Simulation summary

crystal; symmetry; case; measured; method; remark; result
monoclinic SbBN2; #12; -; -; DFT (LDA); doubtful: it includes the strain energy of another functional's geometry; E_form -0.28 eV atom⁻¹
CuPt-ordered In2PAs; R3m; -; -; DFT (LDA); without LO-TO splitting; highest phonon wavenumber at q = 0 (without LO–TO splitting) 311 cm^-1
tetragonal ordered Sc0.5In0.5N; #123; uniaxial strain ε = +0.75% along [001]; -; optB88-vdW; -; "strain energy 0.434 meV/atom; uniaxial tensile stress (negative in compression) 1.526 GPa"
tetragonal AgTiCo6C2; #123; -; -; DFT (PBEsol); -; mean atomic volume 10.5 Å³/atom
monoclinic ordered Ge0.75Si0.25O2; #12; -; -; DFT (PBEsol); -; mean atomic volume 9.1 Å³/atom
open-framework Si (Si24); Cmcm; +3% biaxial strain in the (100) plane, other dimensions held; -; spline MEAM (force field); -; "strain energy 24.86 meV/atom; direction-averaged in-plane stress σip (positive for tension) 4.273 GPa"
cubic ordered AlSb0.25P0.75; #215; at the lattice parameters of Al4AsP3; -; GFN1-xTB (tight binding); -; compression modulus 80 GPa
GeSi3O8; C2/m; -; -; DFT (PBEsol); -; mean atomic volume 8.2 Å³/atom
orthorhombic B4N3P; #25; uniaxially strained by +3.6% along [010], zero transverse strain; -; DFT (PBEsol); -; "average DOS within approximately ±0.2 eV of the Fermi level 0.018 states/eV per atom; strain energy 18.09 meV/atom; uniaxial tensile stress (negative in compression) 21.69 GPa"
trigonal ordered Cd0.5Zn0.5Te; #156; -; -; DFT (LDA); -; mean atomic volume 30.0 Å³/atom
CsCl-type TiZn; -; -1.6% equibiaxial strain in (001); -; WC; without LO-TO splitting; highest phonon wavenumber at q = 0 (without LO–TO splitting) 232 cm^-1
monoclinic ordered In2S2.5Se0.5; #5; -; -; SevenNet-0+D3(BJ) (machine-learned potential); -; mean atomic volume 22.7 Å³/atom
tetragonal Be12Mn; #139; -; -; DFT (PBEsol); doubtful: it includes the strain energy of another functional's geometry; E_form -0.07 eV atom⁻¹
monoclinic Nb3AsP2; #8; -; -; AM05; -; average DOS within approximately ±0.4 eV of the Fermi level 0.284 states/eV per atom
L10 NiCu; -; -2.4% equibiaxial strain in (001), other strain components zero; -; PET-OMat-S (machine-learned potential); without LO-TO splitting; highest phonon wavenumber at q = 0 (without LO–TO splitting) 306 cm^-1
monoclinic ordered Mg0.25Zn0.75S; #6; uniaxial strain ε = +1.2% along [010]; -; RPBE; -; "strain energy 0.645 meV/atom; uniaxial tensile stress (negative in compression) 0.716 GPa"
wurtzite InN; P63mc; -; "Vickers hardness = 11.2 GPa, Debye temperature = 660 K (298 K); InN (P63mc): C44 = 55 GPa (film, grazing-incidence inelastic x-ray scattering)"; PET-MAD-S 1.6 (machine-learned potential); -; "single-crystal elastic constant C44 48.50 GPa; νH 0.327; estimated Vickers hardness (empirical correlation) 8.240 GPa; longitudinal sound velocity vl (polycrystalline) 5.552 km/s; polycrystalline shear wave velocity 2.816 km/s; Debye characteristic temperature from elastic data 376.5 K"
cubic PdGe; #198; -; -; revTPSS; -; computed VBM–CBM gap 0.00 eV
orthorhombic RuPdGe2; #31; +1.5% equibiaxial strain in (100), other strain components zero; -; DFT (PBE); -; "strain energy 8.334 meV/atom; direction-averaged in-plane stress σip (positive for tension) 5.511 GPa"
VSTe; -; two-dimensional (2D) nanosheet; -; DFT (PBE); -; "average DOS within approximately ±0.2 eV of the Fermi level 0.512 states/eV per atom; spin polarization near EF -49.57 %; maximum spin magnetic moment on a single atom 0.608 μ_B"
monoclinic RbCsAu6S4; #8; -; -; DFT (PBEsol); doubtful: it includes the strain energy of another functional's geometry; E_form -0.25 eV atom⁻¹
α-HScO2; -; -; -; DFT (PBE); -; Debye characteristic temperature from elastic data 648.6 K
monoclinic CdHg5S6; #6; -; -; hybrid DFT (HSE06); -; computed direct band gap 0.592 eV
orthorhombic ordered Sn0.5Ge0.5N; #46; -0.75% equibiaxial strain in (001); -; PET-OMAD-S (machine-learned potential); -; mean atomic volume 13.7 Å³/atom